1. AuRb₂Sn [#115]: r2SCAN magnetic moment 0.00 Bohr magnetons per atom
2. AgZnNbSe4 [P-42m]: r²SCAN+rVV10 ΔEf -0.47 eV atom⁻¹
3. monoclinic strontium iron tungstate: r²SCAN+U degree of spin polarisation of a current flowing in the best direction 0.0 %, largest altermagnetic splitting between spin-up and spin-down bands 0.00 eV, avg. altermagnetic splitting ΔE_avg 0.000 eV, stabilization energy of the best altermagnetic state over the best non-altermagnetic state -5.6 meV per magnetic atom
4. KNa₂O₄P [#121]: DD-r²SCANH computed Eg 8.92 eV
5. HfSe₄ [#15], without spin polarization: r²SCAN+rVV10 ΔEf -0.85 eV atom⁻¹
6. PaSbTe [#139]: r²SCAN+rVV10 density ρ 9.38 g/cc, decomposition energy (negative if stable) 24 meV atom⁻¹, cohesive energy (E_coh) 4.89 eV atom⁻¹, D(EF) 0.77 per eV per atom
7. SbTeI [Pnma]: r2SCAN magnetic moment 0.00 Bohr magnetons per atom
8. Cs₃Bi₂Cl₉ (cesium nonachlorodibismuthate) [#164]: r²SCAN+rVV10 V/N 33.0 Å3/atom
9. La2HfN2Te2 [I4/mmm]: HSE06 computed minimum direct band gap 1.23 eV
10. Cl₆Cs₂CuHg [#136]: r²SCAN+rVV10 B0 22 GPa
11. K2PtIr2Te6 [R-3], no spin: r²SCAN+rVV10 ΔEf -0.58 eV atom⁻¹
12. Cs₂HgPt₂Se₄ [#69]: r2SCAN density ρ 6.79 g/cc, decomposition energy (negative if stable) 100 meV atom⁻¹, cohesive energy (E_coh) 3.31 eV atom⁻¹
13. ordered Rb₀.₅K₀.₅Br [#225]: an optimally tuned hybrid with spin-orbit coupling computed Eg 7.22 eV
14. alpha-molybdenum trioxide [#62]: HSE06 computed minimum direct band gap 4.26 eV; vs experiment: MoO3 (orthorhombic alpha-MoO3, Pnma): smallest direct gap = 3.2 eV (nanostructure, diffuse reflectance spectroscopy)
15. V6BeP [Pm-3]: PBE ΔEf -0.31 eV atom⁻¹
16. monoclinic arsenic triselenide: r²SCAN+D4 magnetic moment 0.00 Bohr magnetons per atom
17. EuNaO₂ [#141]: the Hubbard-I limit (on PBEsol, with multiplets scaled to measurement) ECT (VB → 4f) 3.18 eV, Hubbard-I lanthanide valency 3
18. Ba₂CuO₆Re [#44]: PET-OMat, harmonic (on a structure that the potential relaxed and DFT didn't) lowest Γ-point optical phonon frequency from a machine-learned potential (negative if imaginary) 31 1/cm, highest zone-centre mode wavenumber from an ML force field neglecting LO/TO splitting 737 1/cm, lowest phonon frequency at cell-doubling wavevectors from a machine-learning potential (negative if imaginary) 44 1/cm, most negative phonon frequency (MLIP, 0 if no imaginary modes) 0 1/cm, MLIP maximum phonon frequency 741 1/cm, ⟨ωph⟩ (ML potential) 263 1/cm
19. Ca3SnH2 [Cmcm]: r²SCAN+rVV10 ΔEf -0.77 eV atom⁻¹
20. Cs₂O₄SiZn [#8]: DD-r²SCANH with spin-orbit coupling energy by which the lowest direct gap exceeds the band gap with the DD-r2SCANH functional 0.04 eV
21. Ca₂I₆Zr [#10]: r²SCAN+rVV10 ΔEf -1.50 eV atom⁻¹
22. As₂Ba₂Zn [#72]: r²SCAN+rVV10 density ρ 5.39 g/cc, cohesive energy (E_coh) 3.62 eV atom⁻¹
23. aragonite-type barium carbonate: PBE0 electronic band gap at the PBE0 level 7.05 eV
24. ClLaSe [#189]: PBE ΔEf -2.08 eV atom⁻¹
25. Pt₂VW [#123]: r2SCAN V/N 14.7 Å3/atom
26. AlGeV₆ [#200]: r2SCAN density ρ 6.24 g/cc, cohesive energy (E_coh) 4.72 eV atom⁻¹, D(EF) 1.09 per eV per atom
27. FeLi₂O₂ [#166]: r2SCAN computed Eg 0.00 eV
28. K₂Re₃Se₆Ta₃ [#174]: r²SCAN+rVV10 ΔEf -0.75 eV atom⁻¹
29. Mn₂O₃ (manganese(III) oxide) [#45]: r²SCAN+U density ρ 4.96 g/cc; vs experiment: Mn2O3 (phase not stated): density = 4940 kg/m³
30. double perovskite GeLa₂MgO₆: r2SCAN density ρ 6.66 g/cc, decomposition energy (negative if stable) -22 meV atom⁻¹, cohesive energy (E_coh) 6.17 eV atom⁻¹
31. AuGaO₄Zn₂ [#160]: r2SCAN density ρ 7.68 g/cc, decomposition energy (negative if stable) 208 meV atom⁻¹, cohesive energy (E_coh) 3.87 eV atom⁻¹, D(EF) 0.232 per eV per atom
32. Cr₃F₄O₂ [#136]: PBE magnetic moment 0.42 Bohr magnetons per atom